First-principles data

Q: What does MACE-MPA-0 (machine-learned potential) give for Ga₄SiC₄ [P6₃mc, #186]?
A: The V/N is 12.1 Å³ per atom.

Q: What does MACE-MPA-0 (machine-learned potential) give for hexagonal-diamond Ge [P6₃/mmc, #194]?
A: The V/N is 23.6 Å³ per atom.
Measurements on Ge (Fd-3m) find a volume of 22.63 Å³/atom (diffraction).

Task: estimate the r²SCAN result for Pd₂VZrSi₄ [Pmmm, #47].
Answer: V/N 14.5 Å³ per atom

Task: estimate the GGA-PBEsol result for ordered Sn₀.₆Ge₀.₄ [Cm, #8].
Answer: V/N 23.5 Å³ per atom

Q: What does r²SCAN give for La₂ZnMgGe₂ [Immm, #71]?
A: The V/N is 24.2 Å³ per atom.

Task: estimate the PET-OMat-S+D3(BJ) (machine-learned potential) result for cubic CaSiO₃ perovskite.
Answer: V/N 9.2 Å³ per atom
Experiment gives CaSiO3 (P-1) a volume of 13.23 Å³/atom (diffraction).

Task: estimate the MACE-MPA-0 (machine-learned potential) result for chalcopyrite CdSiAs2 [I-42d] (at 4 GPa).
Answer: V/N 23.4 Å³ per atom

Q: What does r²SCAN give for LaCu₂NaAs₂ [P-3m1, #164]?
A: The V/N is 20.5 Å³ per atom.

Task: estimate the SG4 result for Hg₄MgSe₂Te₃ [I-4m2, #119].
Answer: V/N 32.0 Å³ per atom

Task: estimate the GGA-PBEsol result for In₃Fe₂ [P-3m1, #164].
Answer: V/N 18.3 Å³ per atom

Task: estimate the DFT-LDA result for ZnAs₂ [I4₁22, #98].
Answer: V/N 20.3 Å³ per atom
When ZnAs2 (P21/c) is measured, the volume is 23.29 Å³/atom (diffraction).

Q: What does PET-MAD-S 1.6 (machine-learned potential) give for Mo₃TiN₄ [P2/m, #10] (+1.5% (001) biaxial strain)?
A: The V/N is 10.1 Å³ per atom.